Simulation summary

1. Ag<sub>2</sub>CuAlSe<sub>4</sub> [I-4], +3.6% uniaxial deformation along [001]: PET-MAD-S 1.6 (machine-learned potential) cell volume per atom 23.9 A^3/atom
2. Cs<sub>2</sub>Rb<sub>2</sub>AuBr<sub>2</sub>Cl [P2/m]: HSE06+BSE binding energy E<sub>bind</sub> of the lowest momentum-direct exciton 1.982 eV
3. Ag2Cu2O3 [I41/amd]: MACE-MPA-0 (machine-learned potential) cell volume per atom 13.7 A^3/atom; vs experiment: volume = 13.22 Å³/atom (diffraction)
4. PbSrPBr [R3m], +1.5% uniaxial deformation along [1-100]: HSE06 calculated minimum direct energy gap 1.959 eV
5. HfV<sub>3</sub>Al<sub>2</sub>C<sub>2</sub> [P3m1]: PBEsol D(E) averaged from about 0.2 eV below to about 0.2 eV above E<sub>F</sub> 0.513 states/eV per atom
6. magnesium metagermanate [R-3], 62% unlike-species pairs, R-3 ordering: HSE06 calculated E<sub>g</sub> 3.12 eV; vs experiment: MgGeO3 (Pbca): optical gap = 5.68 eV (polycrystal, 295 K, diffuse reflectance)
7. MoNbV<sub>2</sub>C<sub>3</sub> [R3m]: PBEsol enthalpy of formation -0.42 eV atom⁻¹
8. lithium nitride [Pm-3m]: PBEsol mass density 1.012 g/cm³, average nearest-neighbor distance 1.926 angstrom, a-axis lattice constant 3.852 angstrom, mean Li-site bond distance (CN = 2) 1.926 angstrom; vs experiment: Li3N (hexagonal, P6/mmm): density = 1.27 g/cm³ (298 K)
9. cupric hexafluorosilicate [P-1]: PBE0-1/3 net spin moment 0.12 μ_B/atom
10. In<sub>4</sub>AlAs<sub>5</sub> [Cm], biaxially strained by +0.75% in the (100) plane: MACE-MPA-0 (machine-learned potential) strain energy E<sub>s</sub> 0.916 meV/atom, mean in-plane stress (negative in compression) 0.692 GPa
11. Ni<sub>12</sub>AlSb<sub>3</sub> [P4/mmm]: r2SCAN elastic constant C<sub>33</sub> 271.1 GPa, elastic constant C<sub>44</sub> 100.2 GPa, Poisson's ratio (Hill) 0.308, polycrystalline longitudinal sound velocity 5.702 km/s, v<sub>t</sub> (polycrystal) 3.002 km/s, Debye temperature from elastic wave velocities 434.7 K
12. MnCoPtAl [F-43m], biaxially strained by -1% in the (110) plane: TPSS net spin moment 1.25 μ_B/atom
13. Cd2Zn4S2TeSe3 [Cm]: PBEsol average electron effective mass 0.09 m0
14. Ba<sub>2</sub>IrO<sub>6</sub> [Fm-3m], biaxially strained by +4.5% in the (110) plane, cell otherwise fixed: PBEsol D(E) averaged from about 0.2 eV below to about 0.2 eV above E<sub>F</sub> 0.654 states/eV per atom, strain energy E<sub>s</sub> 23.59 meV/atom, mean in-plane stress (negative in compression) 5.032 GPa
15. Ca3BeN2O [P4/mmm]: HISS calculated E<sub>g</sub> 2.95 eV
16. HfV2N [P4/nmm]: OFR2 D(E) averaged from about 0.2 eV below to about 0.2 eV above E<sub>F</sub> 0.821 states/eV per atom